{"formula": "Na14LiBa14N6", "sg": "Fm-3m", "xc": "r2SCAN", "atomic volume [Å3/atom]": 41.0}
{"formula": "Na9FeMo6O24", "sg": "R-3", "xc": "r2SCAN+U", "atomic volume [Å3/atom]": 15.0}
{"formula": "K2NbH6", "sg": "P-62m", "xc": "r2SCAN", "atomic volume [Å3/atom]": 12.1}
{"formula": "Bi2Cu2HfO4Se2", "sg": "I4/mmm", "xc": "r2SCAN", "atomic volume [Å3/atom]": 15.3}
{"formula": "Ba2HoReO6", "sg": "Fm-3m", "xc": "r2SCAN", "atomic volume [Å3/atom]": 14.6}
{"formula": "ScFe2B2C", "sg": "I4/mmm", "xc": "r2SCAN", "atomic volume [Å3/atom]": 10.4}
{"formula": "Ba2MgAg4Ga3", "sg": "P-4m2", "xc": "r2SCAN", "atomic volume [Å3/atom]": 24.0}
{"formula": "GdScH2Br4", "sg": "P-6m2", "xc": "r2SCAN+rVV10", "atomic volume [Å3/atom]": 20.9}
{"formula": "VCrNiPt", "sg": "Pmmm", "xc": "r2SCAN", "atomic volume [Å3/atom]": 13.0}
{"formula": "NaPbCrCl6", "sg": "P-31c", "xc": "r2SCAN+U+rVV10", "atomic volume [Å3/atom]": 25.3}
{"formula": "Sn2(BF4)F3", "sg": "Pnma", "xc": "r2SCAN+rVV10", "atomic volume [Å3/atom]": 15.2, "experiment": "Sn2(BF4)F3 (P21/c): volume = 16.80 Å³/atom (diffraction)"}
{"formula": "Sc8C3O", "sg": "R-3m", "xc": "r2SCAN", "atomic volume [Å3/atom]": 17.0}
{"formula": "CePd2Al2", "sg": "P4/nmm", "xc": "r2SCAN", "atomic volume [Å3/atom]": 19.3, "experiment": "volume = 19.09 Å³/atom (293 K, diffraction)"}
{"formula": "HfRuSi2", "sg": "Immm", "xc": "r2SCAN", "atomic volume [Å3/atom]": 15.0}
{"formula": "indium", "sg": "P4_132", "xc": "r2SCAN", "atomic volume [Å3/atom]": 27.1, "experiment": "In (I4/mmm): volume = 26.02 Å³/atom (diffraction)"}
{"formula": "Ba2In2Bi2As", "sg": "C2/m", "xc": "r2SCAN+rVV10", "atomic volume [Å3/atom]": 33.4}
{"formula": "Ta4Cr", "sg": "I4/m", "xc": "r2SCAN", "atomic volume [Å3/atom]": 16.8}
{"formula": "Gd3GaS6", "sg": "Cmc2_1", "xc": "r2SCAN", "atomic volume [Å3/atom]": 23.5}
{"formula": "Tm2Ni3Si5", "sg": "Ibam", "xc": "r2SCAN", "atomic volume [Å3/atom]": 14.5}
{"formula": "VW8", "sg": "I4/mmm", "xc": "r2SCAN", "atomic volume [Å3/atom]": 15.6}
{"formula": "MgZrPd2Al2", "sg": "P-3m1", "xc": "r2SCAN", "atomic volume [Å3/atom]": 16.9}
{"formula": "MgRhAu", "sg": "Cmcm", "xc": "r2SCAN", "atomic volume [Å3/atom]": 15.8}
{"formula": "K2Ti(O2)F4·H2O", "sg": "P21/c", "xc": "r2SCAN", "atomic volume [Å3/atom]": 13.0, "experiment": "volume = 13.24 Å³/atom (diffraction)"}
{"formula": "La2Pd2Si", "sg": "C2/c", "xc": "r2SCAN", "atomic volume [Å3/atom]": 22.2}